formula, space group, case, functional, remark, result, measured
TaWC, "P3m1, #156", -, PET-MAD-S 1.6 (machine-learned potential), -, formation energy from the elements -0.39 eV per atom, -
hcp Sn, "P63/mmc, #194", -, PBEsol+SOC, -, D(E) averaged from about 0.2 eV below to about 0.2 eV above E_F 0.525 states/eV per atom; avg. Fermi velocity v_F 11.99 10⁵ m/s, -
CdTe, -, (001) in-plane biaxial strain of +1%, GGA-PBEsol, without LO-TO splitting, ω_max(Γ) 141 cm⁻¹, unstrained CdTe (F-43m): highest zone-centre phonon = 141 cm⁻¹ (Raman scattering)
ordered In0.5Al0.5P, "P3m1, #156", (0001) in-plane biaxial strain of -1.6%, GGA-PBEsol, -, strain along the (0001) plane normal 0.875 %, -
Ti2RuCu, "P4/mmm, #123", -, PET-OMAD-S (machine-learned potential), -, mean atomic volume 14.1 Å3/atom, -
SnGeSe4, I-4, -, GGA-PBEsol, -, C33 32.70 GPa; C44 17.09 GPa; isotropic Poisson ratio (VRH) 0.254; polycrystalline longitudinal elastic wave velocity v_l 2.382 km/s; polycrystalline transverse sound velocity 1.368 km/s; θ_D^el 148.0 K, -
α-Zr2N2S, -, (0001) in-plane biaxial strain of -1%, GGA-PBE, -, calculated E_g^dir 1.678 eV, -
ordered Ga0.5Al0.5N, "P4/mmm, #123", -, LDA, -, mean atomic volume 8.7 Å3/atom, -
B1 SrS, -, [001] axis strained uniaxially by -1%, GW (G₀W₀@PBE), -, calculated E_g^dir 4.364 eV, "unstrained SrS (NaCl type, Fm-3m): smallest direct gap = 4.83 eV (single crystal, 2 K, direct gap at X point)"
Ru2RhPt, P4mm, -, PET-MAD-S 1.6 (machine-learned potential), -, formation energy from the elements 0.01 eV per atom, -
ZnSiN2, R3m, -, PBE+D3(BJ), -, C13 90.76 GPa; C33 366.1 GPa; C44 73.95 GPa; isotropic Poisson ratio (VRH) 0.282; polycrystalline longitudinal elastic wave velocity v_l 7.910 km/s; polycrystalline transverse sound velocity 4.360 km/s, -
CuWMoAl, F-43m, -, SevenNet-l3i5 (machine-learned potential), without LO-TO splitting, ω_max(Γ) 257 cm⁻¹, -
Na, "Im-3m, #229", (110) in-plane biaxial strain of +0.5%, EAM (force field), -, mean atomic volume 39.8 Å3/atom, "unstrained Na (Im-3m): volume = 39.49 Å³/atom (293 K, diffraction)"
ordered AlP0.75As0.25, "P-4m2, #115", -, r²SCAN, -, harmonic mean of the directional hole effective masses 0.364 m_e, -
4H-ZnS, P63mc, started as P63mc, HSEsol, -, calculated E_g^dir 3.374 eV, band gap = 3.85 eV (4H)
hexagonal WC, P-6m2, +1.5% biaxial strain in the (10-10) plane, r²SCAN, -, calculated bandgap energy 0.00 eV, "unstrained WC (P-6m2): band gap = 0 eV (a metal, no gap)"